Computed values

Q: What does HSE06 give for Ca₄Mn₂O₇ [Cmce, orthorhombic]?
A: The electronic dielectric constant is 4.06, the index of refraction is 2.02, the birefringence δ is 0.058, the below-gap reflectance is 0.113 and the αe is 19.5 Å³ per formula unit.

Task: estimate the HSE06 result for LaAgP₄O₁₂ [P2₁/c, monoclinic].
Answer: electronic dielectric constant 2.67, index of refraction 1.63, birefringence δ 0.018, below-gap reflectance 0.058 and αe 20.8 Å³ per formula unit

Q: What does HSE06 give for Gd₄Hf₃O₁₂ [P-1, triclinic]?
A: The electronic dielectric constant is 4.00, the index of refraction is 2.00, the birefringence δ is 0.030, the below-gap reflectance is 0.111 and the αe is 30.5 Å³ per formula unit.

Q: What does r²SCAN give for Ba₂GeSi₃O₁₀ [P2₁, monoclinic]?
A: The electronic dielectric constant is 2.70, the ε_ion is 5.34, the index of refraction is 1.64, the birefringence δ is 0.034, the below-gap reflectance is 0.059 and the αe is 21.3 Å³ per formula unit.

Q: What does HSE06 give for CsMoO2F3 [Imma]?
A: The electronic dielectric constant is 2.42, the index of refraction is 1.56, the birefringence δ is 0.102, the below-gap reflectance is 0.047 and the αe is 9.87 Å³ per formula unit.

Q: What does HSE06 give for CuCd2(PO4)2 [P-1]?
A: The electronic dielectric constant is 2.99, the index of refraction is 1.73, the birefringence δ is 0.097, the below-gap reflectance is 0.072 and the αe is 15.7 Å³ per formula unit.

Task: estimate the HSE06 result for Ca₂GaVO₆ [P2₁/c, monoclinic].
Answer: electronic dielectric constant 5.15, index of refraction 2.27, birefringence δ 0.019, below-gap reflectance 0.151 and αe 14.8 Å³ per formula unit

In the lab, SnS2 (CdI2 type, P-3m1) shows a size of the birefringence of 0.69 (single crystal, at 690 nm). In the lab, SnS2 (P-3m1) shows an electronic permittivity of 7.6 (in the basal plane) and a refractive index of 2.85 (in the basal plane).
Task: estimate the r2SCAN and r2SCAN+rVV10 result for 4H-SnS2 [P63mc].
Answer: electronic dielectric constant 6.65, ε_ion 6.34, index of refraction 2.58, birefringence δ 0.469, below-gap reflectance 0.195 and αe 10.8 Å³ per formula unit